| crystal | symmetry | case | experimental value | method | remark | result |
|---|---|---|---|---|---|---|
| MoN2 | P-6m2 | - | - | r²SCAN | - | E$_{form}$ -0.41 eV per atom |
| CuPdTe$_4$ | P2/m, monoclinic | (111) surface plane | - | r²SCAN | - | surface energy σ 0.28 J m-2 |
| Cu$_6$CoO$_8$ | Fm$\bar{3}$m, cubic | - | - | r²SCAN | - | theoretical band gap E$_g$ 0.00 eV |
| Sr$_4$Pd$_5$Zn$_3$ | P$\bar{6}$m2, hexagonal | N interstitial | - | r²SCAN | - | N–host binding energy for a single guest atom -0.60 eV; V(host + one N atom) − V(host) 9.1 Å3; change in total magnetic moment of the cell on adding one N atom 0.00 μ_B |
| TaNbO4 | P21/c | - | - | HSE | - | theoretical band gap E$_g$ 0.83 eV |
| K2NiF4-type C2S | - | Ga interstitial | - | the study of a defect (r²SCAN, against HSE06's band edges) | - | mid-gap defect formation energy in the most favourable chemical-potential limit 6.87 eV; formation energy of the interstitial with the Fermi level at midgap, referenced to the pure element 6.87 eV |
| Mn5Si2 | P41212 | (110) surface | - | r²SCAN | - | surface energy σ 1.62 J m-2 |
| SnGe3 | P-4m2 | - | - | r²SCAN | - | theoretical band gap E$_g$ 0.00 eV |
| Ca$_2$GaSnN | P2$_1$/m, monoclinic | - | - | r²SCAN | - | E$_{form}$ -0.78 eV per atom |
| aragonite-type strontium carbonate | - | (210) surface plane | - | r²SCAN | - | surface energy σ 0.55 J m-2 |
| La$_{17}$MnSn$_6$O$_{36}$ | P1, triclinic | - | - | r²SCAN | - | E$_{form}$ -3.05 eV per atom |
| LaIn$_3$S$_6$ | P2$_1$/m, monoclinic | - | - | r²SCAN+rVV10 | - | hole polaron level depth (ε$_{pol}$ − E$_{VBM}$) 0.70 eV; self-trapping energy of the hole polaron 0.001 eV |
| KTlGeTe5 | I4/mcm | - | - | r²SCAN | - | average volume per atom 34.1 A^3/atom |
| Ti$_2$Sn | P6$_3$/mmc, hexagonal | - | - | r²SCAN | - | bulk modulus K 122 GPa |
| SrNb2O6 | Fm-3m | - | SrNb2O6 (P21/c): volume 13.18 Å³/atom (diffraction) | r²SCAN+rVV10 | - | average volume per atom 13.7 A^3/atom |
| lanthanum monogermanide | Cmcm, orthorhombic | (041) surface plane | - | r²SCAN | - | vacuum work function 2.07 eV |
| YSF | Cmcm | - | YSF (P63/mmc): volume 19.75 Å³/atom (diffraction) | r²SCAN | - | average volume per atom 20.6 A^3/atom |
| Zr$_2$Ag$_3$ | P4/nmm, tetragonal | (110) surface plane | - | r²SCAN+rVV10 | - | vacuum work function 4.31 eV |
| Cd$_2$ZnS$_3$ | Cmc2$_1$, orthorhombic | - | - | r²SCAN+rVV10 | - | E$_{form}$ -0.84 eV per atom |
| Y$_4$Ge$_3$ | I$\bar{4}$3d, cubic | - | - | r²SCAN+rVV10 | - | E$_{form}$ -1.03 eV per atom |
| CaNiPd$_3$O$_8$ | R$\bar{3}$m, rhombohedral | (0001) surface plane | - | r²SCAN | may be polar | surface energy σ 1.10 J m-2 |
| CdAlSbSe | Pmn2$_1$, orthorhombic | - | - | r²SCAN | - | crystallographic density D$_x$ 4.89 g/cm³; E$_{hull}$ (compound itself excluded from the hull) -23 meV per atom; cohesion energy 2.98 eV per atom |
| hcp ruthenium metal | - | - | - | r²SCAN | - | E$_{form}$ 0.00 eV per atom |
| Yb2Sn2O7 | Fd-3m | - | - | r²SCAN | - | average volume per atom 12.5 A^3/atom |
| BaPd$_2$As$_2$ | I4/mmm, tetragonal | - | - | r²SCAN | - | E$_{form}$ -0.85 eV per atom |
| stannite CuZn2InS4 | I-42m | - | - | derived from a search for surface states (r²SCAN+rVV10) | may differ on a face or cut of like energy | semilocal E$_g$(surface)/E$_g$(bulk) 87 % |
| ZrMoP | P$\bar{6}$2m, hexagonal | - | - | r²SCAN | - | modulus of rigidity (G) 121 GPa; Young's modulus 304 GPa |
| rock-salt VH | Fm-3m | (210) surface | - | r²SCAN | - | surface energy σ 1.69 J m-2 |
| Sr4FeO6 | R-3c | (11-20) surface | - | r²SCAN | - | surface energy σ 0.76 J m-2 |
| strontium aluminate | C2, monoclinic | (001) surface plane | - | band alignment (HSE06, as a correction to r²SCAN) | from the mean of two faces 1.6 eV apart | barrier height for electron injection from GaN (HSE06) 1.52 eV; valence-band discontinuity ΔE$_v$ seen by holes from GaN (HSE06 hybrid functional) 1.18 eV; HSE06 limiting barrier height from GaN at the most stable surface 1.18 eV |
| ordered Sr$_{0.875}$Ca$_{0.125}$CrO$_4$ | P1, triclinic | - | - | r²SCAN | - | average volume per atom 14.1 A^3/atom |
| TlAlSe$_2$ | I4/mcm, tetragonal | - | - | r²SCAN | - | high-frequency dielectric constant ε$_∞$ (r2SCAN) 7.42 |